Simulation summary

compound, space group, method, result, observed
α-BiB3O6, C2, r2SCAN shifted to the HSE06 gap+SOC, n_∞ 1.82; electronic dielectric constant 3.32; refractive index at a wavelength of 589 nm 1.86; birefringence Δn at long wavelengths 0.135; birefringence at 589 nm 0.146; Abbe's number 35, "refractive index = 1.7585 (single crystal, least principal value), electronic permittivity = 2.9 (monoclinic, single crystal, along b, 300 K, polarized IR reflectivity)"
Y2H2Br3Cl, P3m1, r2SCAN+rVV10 shifted to the HSE06 gap, n_∞ 2.05; electronic dielectric constant 4.20; refractive index at a wavelength of 589 nm 2.11; birefringence Δn at long wavelengths 0.079; birefringence at 589 nm 0.094; Abbe's number 26, -
Ca6HfS8, Fm-3m, r2SCAN shifted to the HSE06 gap, n_∞ 2.18; electronic dielectric constant 4.77; refractive index at a wavelength of 589 nm 2.28; Abbe's number 16; direct-transition absorption onset at α = 1 × 10⁴ cm⁻¹ 3.54 eV; calculated E_onset − E_g 0.25 eV, -
MnRb2S2, Ibam, r2SCAN+rVV10 shifted to the HSE06 gap, n_∞ 1.96; electronic dielectric constant 3.84; refractive index at a wavelength of 589 nm 2.04; birefringence Δn at long wavelengths 0.107; birefringence at 589 nm 0.131; Abbe's number 17, -
BiGaO3, R3c, r2SCAN shifted to the HSE06 gap, n_∞ 2.30; electronic dielectric constant 5.27; refractive index at a wavelength of 589 nm 2.37; birefringence Δn at long wavelengths 0.045; birefringence at 589 nm 0.057; Abbe's number 24, -
CsKCaI4, I4mm, r2SCAN shifted to the HSE06 gap+SOC, n_∞ 1.77; electronic dielectric constant 3.13; refractive index at a wavelength of 589 nm 1.81; birefringence Δn at long wavelengths 0.009; birefringence at 589 nm 0.009; Abbe's number 24, -
Bi2CaO6Sn, R3, r2SCAN shifted to the HSE06 gap+SOC, n_∞ 2.25; electronic dielectric constant 5.08; refractive index at a wavelength of 589 nm 2.36; birefringence Δn at long wavelengths 0.056; birefringence at 589 nm 0.075; Abbe's number 15, -
silver metavanadate, R-3, r2SCAN shifted to the HSE06 gap, n_∞ 2.61; electronic dielectric constant 6.83; refractive index at a wavelength of 589 nm 2.88; birefringence Δn at long wavelengths 0.210; birefringence at 589 nm 0.269; Abbe's number 6.2, -
F4H2K2Si, C2/m, r2SCAN shifted to the HSE06 gap, n_∞ 1.46; electronic dielectric constant 2.12; refractive index at a wavelength of 589 nm 1.47; birefringence Δn at long wavelengths 0.020; birefringence at 589 nm 0.022; Abbe's number 84, -
Ta3AsP6O24, R3, r2SCAN shifted to the HSE06 gap, n_∞ 1.77; electronic dielectric constant 3.14; refractive index at a wavelength of 589 nm 1.81; birefringence Δn at long wavelengths 0.011; birefringence at 589 nm 0.012; Abbe's number 28, -
C13H9Cu2N3O4, Pc, r2SCAN+rVV10 shifted to the HSE06 gap, n_∞ 1.87; electronic dielectric constant 3.50; refractive index at a wavelength of 589 nm 1.95; birefringence Δn at long wavelengths 0.162; birefringence at 589 nm 0.187; Abbe's number 12, -
CaO4Tc, I41/a, r2SCAN shifted to the HSE06 gap, n_∞ 2.18; electronic dielectric constant 4.73; refractive index at a wavelength of 589 nm 2.13; birefringence Δn at long wavelengths 0.075; birefringence at 589 nm 0.056; direct-transition absorption onset at α = 1 × 10⁴ cm⁻¹ 2.02 eV, -
6R-lead(II) iodide, R-3m, r2SCAN+rVV10 shifted to the HSE06 gap, n_∞ 2.44; electronic dielectric constant 5.98; refractive index at a wavelength of 589 nm 2.63; birefringence Δn at long wavelengths 0.039; birefringence at 589 nm 0.055; Abbe's number 10, "PbI2 (2H, P-3m1): electronic permittivity = 5.9 (along c); PbI2 (P-3m1): refractive index = 2.7"
BBrC3CsF9, P213, r2SCAN shifted to the HSE06 gap, n_∞ 1.48; electronic dielectric constant 2.20; refractive index at a wavelength of 589 nm 1.49; Abbe's number 72; direct-transition absorption onset at α = 1 × 10⁴ cm⁻¹ 7.65 eV; calculated E_onset − E_g 0.02 eV, -
GeNi3S4, C2, r2SCAN shifted to the HSE06 gap, n_∞ 4.51; electronic dielectric constant 20.4; refractive index at a wavelength of 589 nm 2.53; birefringence Δn at long wavelengths 0.558; birefringence at 589 nm 1.339; direct-transition absorption onset at α = 1 × 10⁴ cm⁻¹ 1.06 eV, -
Cs4HgP2S8, P-1, r2SCAN+rVV10 shifted to the HSE06 gap, n_∞ 2.04; electronic dielectric constant 4.18; refractive index at a wavelength of 589 nm 2.12; birefringence Δn at long wavelengths 0.170; birefringence at 589 nm 0.207; Abbe's number 18, -